Simulation summary

Compound & Symmetry & System & Theory & Result & experimental value \\
\hline
ScAlN₂ & P4̄m2 & - & MS2 & hole effective mass m_h* harmonically averaged over directions 1.978 m₀ & - \\
yttrium nickel borocarbide & I4/mmm & under biaxial strain of -3% in the (001) plane & DFT-PBEsol & average DOS within approximately ±0.2 eV of the Fermi level 0.470 states/eV per atom; ħω_p (directional average) 4.754 eV; Drude plasma frequency for light polarized in the basal plane 4.737 eV; ω_p ∥ c 4.787 eV; product of resistivity and electron mean free path, averaged over directions 9.589 10⁻¹⁶ Ω m²; basal-plane resistivity scaling figure of merit (ρ_0λ) 9.787 10⁻¹⁶ Ω m² & unstrained YNi2B2C (I4/mmm): plasma energy 4.25 eV (by reflectance and electron energy loss) \\